Computed values

[PET-MAD-S 1.6 (machine-learned potential)] La4In3 (space group #148): elastic constant C11 = 52.80 GPa, elastic constant C12 = 41.67 GPa, elastic constant C13 = 31.90 GPa, elastic constant C33 = 62.18 GPa, elastic constant C44 = -4.86 GPa
[SevenNet-0 (machine-learned potential)] WCo4Ti5 (space group #123): lowest optical phonon at the zone centre (negative if imaginary) = 41.84 cm⁻¹
[DFT (r2SCAN)] CuAl2-type iron digermanide, +2% [100] uniaxial strain: lattice constant c = 4.898 Å, density = 7.627 g/cm³, mean distance to the nearest neighbour = 2.525 Å, shortest distance from Fe to its first shell of neighbours = 2.449 Å, longest distance from Fe to its first shell of neighbours = 2.583 Å, mean transverse strain = -0.090 %; vs measured: unstrained FeGe2 (CuAl2 type, I4/mcm): a = 5.911, c = 4.951 Å; unstrained FeGe2 (tetragonal, I4/mcm): density = 7.7 g/cm³
[DFT (LDA)] LaCo (space group #194) (remark: doubtful: the run may have ended in a false, metastable or unconverged electronic or spin state): net moment = 0.00 μB/atom
[DFT (r2SCAN)] Ca4SnGeS6 (space group C2/m): hole mass (harmonic mean over directions) = 0.356 m_e
[PET-OMAD-S (machine-learned potential)] NaLi2LaBi2 (space group #164): shear modulus (Hill average) = 22.13 GPa, Young's modulus (Hill average) = 54.07 GPa, elastic constant C11 = 67.51 GPa, elastic constant C12 = 15.83 GPa, elastic constant C13 = 18.96 GPa, elastic constant C33 = 50.61 GPa
[HSE06+D3] C14H8Fe2N6O4S4 (space group #2): computed band gap = 3.05 eV
[DFT (PBEsol)] Li2HgSiS2Se2 (space group #42): bulk modulus = 40 GPa
[DFT (PBEsol)] TiTaNiGa5 (space group #123): volume = 14.8 Å³/atom
[PET-MAD-S 1.6 (machine-learned potential)] CsKSb3 (space group #69): lowest optical phonon at the zone centre (negative if imaginary) = 34.83 cm⁻¹
[DFT (r2SCAN)] HfZr3Se8 (space group P-4m2): energy of formation = -1.27 eV/atom
[RPA@PBEsol] Ni2In-type Mn2Sn (space group #194), spin polarisation off (remark: doubtful: it includes the strain energy of another functional's geometry): energy relative to the ferromagnetic start = 522.9 meV per Mn atom
[DFT (PBEsol)] CoAuCu4Sn6 (space group P-3m1), at 20 GPa: density of states within about 0.4 eV of the Fermi level = 0.339 states/eV per atom
[DFT (PBEsol)] In6WO12 (space group R-3), +1.5% biaxial strain in the (11-20) plane: volume = 12.5 Å³/atom; vs measured: unstrained In6WO12 (R-3): volume = 12.19 Å³/atom (diffraction)
[MACE-MPA-0 (machine-learned potential)] sodium bismuth titanate (NaBiTi2O6) (space group #15): bulk modulus = 51 GPa
[DFT (LDA)] MnNi5 (space group #189), ε_biax = -2.25% in the (0001) plane: density of states within about 0.2 eV of the Fermi level = 1.486 states/eV per atom, spin polarisation near the Fermi level = -3.26 %, largest spin moment on one atom = 2.401 μB
[EAM (force field)] Ti4W5 (space group I4/mmm), +2.4% uniaxial strain along [100]: energy relative to the unstrained cell = 3.274 meV/atom, uniaxial stress, positive in tension = 2.502 GPa
[DFT (r2SCAN)] PtTa2O6 (space group #136): density = 10.00 g/cm³, mean distance to the nearest neighbour = 2.001 Å, lattice constant a = 4.826 Å, lattice constant c = 9.310 Å, mean distance from the Pt site to its 6 nearest neighbours = 2.210 Å
[PET-OMat-S (machine-learned potential)] InAl4Sb5 (space group #44): elastic Debye temperature = 251.7 K
[DFT (r2SCAN)] PuCo2 (space group #227) (remark: doubtful: the cell isn't fully relaxed): net moment = 2.10 μB/atom
[DFT (PBEsol)] Y8Fe2InGa5 (space group #139): elastic constant C13 = 58.83 GPa, elastic constant C33 = 88.95 GPa, elastic constant C44 = 44.25 GPa, largest spin moment on one atom = 1.747 μB, Poisson's ratio (Hill average) = 0.290, longitudinal speed of sound in a polycrystal = 4.342 km/s
[evGW0@r2SCAN] W3MoO12 (space group #107), -2.4% [100] uniaxial strain: onset of strong absorption (10 per μm) = 2.546 eV, reflectance at 589 nm = 21.05 %, refractive index at 589 nm = 2.695, refractive index at 193 nm = 1.411, extinction coefficient at 193 nm = 1.574
[hybrid DFT (HSE06)] Ta2HfC (space group #194), at 15 GPa: density of states within about 0.2 eV of the Fermi level = 0.665 states/eV per atom
[DFT (LDA)] La2Au6Al (space group P-3m1) (remark: doubtful: it includes the strain energy of another functional's geometry): energy of formation = -0.66 eV/atom